Q: What does r2SCAN+rVV10 give for Y<sub>3</sub>AlO (Pm-3m)?
A: The atomic volume is 20.8 Å^3/atom.

Task: estimate the r2SCAN+D4+SOC result for Mg2CuAlSe4 (I-42m) (+1.5% biaxial strain in the (100) plane).
Answer: atomic volume 23.9 Å^3/atom

Task: estimate the vdW-DF2 result for Sc<sub>3</sub>NiAl<sub>3</sub>Si<sub>2</sub> (P-62m).
Answer: atomic volume 17.2 Å^3/atom

Task: estimate the mBEEF result for Mg3Rh2PdIn3 (P-62m).
Answer: atomic volume 17.4 Å^3/atom

Task: estimate the r²SCAN result for spinel ZnGa<sub>2</sub>O<sub>4</sub> (Fd-3m) (uniaxial strain ε = -1% along [111]).
Answer: atomic volume 10.3 Å^3/atom

Q: What does rigid-ion Morse (force field) give for TiO<sub>2</sub>-B (uniaxial strain ε = +1% along [001]) (remark: doubtful: it relaxed to a cell whose proportions differ from the given one's by over 8%)?
A: The atomic volume is 12.4 Å^3/atom.
Measurements on unstrained TiO2 (P42/mnm) find a volume of 10.38 Å³/atom (diffraction).

Task: estimate the GGA-PBEsol result for Cd<sub>2</sub>MgS<sub>2</sub>Te (P3m1).
Answer: atomic volume 27.0 Å^3/atom

Task: estimate the SevenNet-0 (machine-learned potential) result for SiO<sub>2</sub> (R32) (under an applied pressure of 10 GPa).
Answer: atomic volume 13.8 Å^3/atom
Measurements on SiO2 (P3221) at ambient pressure find a volume of 12.58 Å³/atom (298 K, diffraction).

Q: What does PET-OMat-S (machine-learned potential) give for Sn<sub>3</sub>Pb<sub>3</sub>S<sub>2</sub>Se<sub>4</sub> (C2) (biaxially strained by -1% in the (010) plane)?
A: The atomic volume is 27.8 Å^3/atom.

Task: estimate the r²SCAN result for ZnAlGaSe<sub>3</sub>Te (P1).
Answer: atomic volume 25.9 Å^3/atom

Q: What does HSE give for Cd<sub>6</sub>Te<sub>5</sub>Se (Cm) (biaxially strained by +0.75% in the (010) plane)?
A: The atomic volume is 34.5 Å^3/atom.

Q: What does r2SCAN+rVV10 give for CoBi<sub>2</sub>O<sub>6</sub> (P-31m)?
A: The atomic volume is 12.4 Å^3/atom.

Q: What does GGA-PBEsol give for Nb<sub>3</sub>Pd<sub>2</sub> (I4/mmm) (biaxially strained by -3% in the (001) plane)?
A: The atomic volume is 15.5 Å^3/atom.

Q: What does PET-MAD-S 1.6 (machine-learned potential) give for TiMo5IrAg (Pmm2)?
A: The atomic volume is 15.6 Å^3/atom.

Q: What does LDA give for Rb<sub>2</sub>NaInCl<sub>6</sub> (Fm-3m)?
A: The atomic volume is 26.2 Å^3/atom.

Task: estimate the HSE result for Ba<sub>2</sub>Ag<sub>2</sub>S<sub>2</sub>Se (C2/m) (biaxially strained by +1.5% in the (001) plane).
Answer: atomic volume 29.7 Å^3/atom

Q: What does r²SCAN give for MgTe (Fm-3m) (under an applied pressure of 1 GPa)?
A: The atomic volume is 25.8 Å^3/atom.
Experimentally, MgTe (P63mc) at ambient pressure has a volume of 33.00 Å³/atom (diffraction).

Task: estimate the HSE result for CuPt (Pmma).
Answer: atomic volume 13.6 Å^3/atom

Q: What does r²SCAN give for In<sub>2</sub>B<sub>2</sub>As<sub>3</sub>Sb (Cm)?
A: The atomic volume is 21.4 Å^3/atom.

Q: What does HSE give for KYS<sub>2</sub> (R-3m)?
A: The atomic volume is 25.9 Å^3/atom.
In experiments on it, the volume is 25.54 Å³/atom (293 K, diffraction).

Q: What does GGA-PBEsol give for CrPt2Ni2 (C2/m) (remark: not the ground state)?
A: The atomic volume is 12.5 Å^3/atom.

Task: estimate the SevenNet-0 (machine-learned potential) result for MgLaPt<sub>2</sub>Zn<sub>2</sub> (P-3m1).
Answer: atomic volume 19.5 Å^3/atom

Q: What does GGA-PBEsol give for ZrCoNiSi<sub>2</sub> (I-4m2) (uniaxial strain ε = -1% along [001])?
A: The atomic volume is 13.3 Å^3/atom.

Task: estimate the GGA-PBEsol result for FePt<sub>2</sub>Ni<sub>2</sub> (C2/m).
Answer: atomic volume 12.8 Å^3/atom

Q: What does LDA give for In<sub>3</sub>Te<sub>4</sub> (R-3m) (uniaxial strain ε = +0.75% along [1-100])?
A: The atomic volume is 29.6 Å^3/atom.

Q: What does GGA-PBEsol give for Cu<sub>2</sub>HgPbS<sub>4</sub> (I-42m) (biaxially strained by -1% in the (001) plane)?
A: The atomic volume is 21.5 Å^3/atom.

Q: What does HSE give for Ti2Zr2BiSb (Cmcm)?
A: The atomic volume is 21.3 Å^3/atom.

Q: What does SevenNet-0 (machine-learned potential) give for EuC<sub>2</sub> (I4/mmm)?
A: The atomic volume is 17.0 Å^3/atom.
When EuC2 (C2/c) is measured, the volume is 18.70 Å³/atom (298 K, diffraction).

Task: estimate the PET-MAD-S 1.6 (machine-learned potential) result for MgSc<sub>2</sub>Zr (P4/mmm).
Answer: atomic volume 24.0 Å^3/atom

Task: estimate the r²SCAN result for Cd<sub>2</sub>HgSeS<sub>2</sub> (Imm2).
Answer: atomic volume 26.7 Å^3/atom

Task: estimate the r²SCAN result for GaPOS<sub>3</sub> (P1) (uniaxial strain ε = +1.2% along [001]).
Answer: atomic volume 21.2 Å^3/atom

Q: What does HSE give for Fe<sub>3</sub>Ga (Immm) (uniaxial strain ε = -1% along [010])?
A: The atomic volume is 13.0 Å^3/atom.
When unstrained Fe3Ga (Pm-3m) is measured, the volume is 12.67 Å³/atom (diffraction).